DFT results

Experimentally, BiTe (P-3m1) has a formation enthalpy of -34 kJ/mol, or -0.1762 eV/atom (298 K, EMF of concentration cells). Within r²SCAN+D4, tsumoite (bismuth monotelluride) is found to have a formation enthalpy of -0.23 eV atom⁻¹.

La22GdThO32Cl8 [P4mm] was studied in r²SCAN, where its formation enthalpy equals -3.56 eV atom⁻¹.

Within r²SCAN+rVV10, monoclinic S$_{3}$Se$_{2}$Ta$_{11}$ [C2/m] is found to have a formation enthalpy of -0.55 eV atom⁻¹.

Within r²SCAN, Ba2Ag2O5 [P42/m] is found to have a formation enthalpy of -1.41 eV atom⁻¹.

Within r²SCAN, tetragonal HfSSi [P4/nmm] is found to have a formation enthalpy of -1.27 eV atom⁻¹.

triclinic As$_{6}$CoO$_{24}$Zr$_{4}$ [P-1] was studied in r²SCAN+U, where its formation enthalpy equals -2.26 eV atom⁻¹.

Within r²SCAN, Sm(CN2)Cl [P21/m] is found to have a formation enthalpy of -1.40 eV atom⁻¹.

Within r²SCAN, monoclinic GaGe$_{3}$NbZr [C2] is found to have a formation enthalpy of -0.42 eV atom⁻¹.

Within r²SCAN+rVV10, AgCd2AlSe4 [I-42m] is found to have a formation enthalpy of -0.72 eV atom⁻¹.

rhombohedral LuNaO$_{2}$ [R-3m] was studied in r²SCAN+rVV10, where its formation enthalpy equals -3.11 eV atom⁻¹.

Within r²SCAN+rVV10, Sc3IrO7 [C2221] is found to have a formation enthalpy of -2.88 eV atom⁻¹.

Within r²SCAN, orthorhombic Cs$_{2}$FRbTe [Imma] is found to have a formation enthalpy of -1.92 eV atom⁻¹.

Within r²SCAN+rVV10, tetragonal As$_{4}$Be$_{2}$GeSi [I-4] is found to have a formation enthalpy of -0.27 eV atom⁻¹.

TaCo8 [P-31m] was studied in r²SCAN, where its formation enthalpy equals 0.05 eV atom⁻¹.

PtMoO4 [C2/c] was studied in r²SCAN, where its formation enthalpy equals -1.47 eV atom⁻¹.

Within LDA, rhombohedral N$_{3}$Nb$_{4}$Os$_{2}$ [R3m] is found to have a formation enthalpy of -0.94 eV atom⁻¹.

BeGaAlSbAsTe [P3m1] was studied in r²SCAN+rVV10, where its formation enthalpy equals -0.36 eV atom⁻¹.

Within r²SCAN+D4, monoclinic C$_{7}$La [C2/m] is found to have a formation enthalpy of -0.13 eV atom⁻¹.

Within r²SCAN, rhombohedral Co$_{3}$CrHf$_{2}$ [R-3m] is found to have a formation enthalpy of -0.17 eV atom⁻¹.

hexagonal AcAg$_{35}$ [P-6m2] was studied in r²SCAN, where its formation enthalpy equals 0.02 eV atom⁻¹.

Within HSE, AlVO(PO4) [C2/c] is found to have a formation enthalpy of -2.68 eV atom⁻¹.

Within r²SCAN, orthorhombic Ga$_{5}$HfN$_{7}$Zn [C222] is found to have a formation enthalpy of -0.74 eV atom⁻¹.

orthorhombic CsGaSb4 [Pnma, no. 62] was studied in r²SCAN, where its formation enthalpy equals -0.35 eV atom⁻¹.

As measured, PdF2 (phase not stated) has a formation enthalpy of -112 kcal/mol (298 K). Within r²SCAN, PdF2 [I4/m] is found to have a formation enthalpy of -1.35 eV atom⁻¹.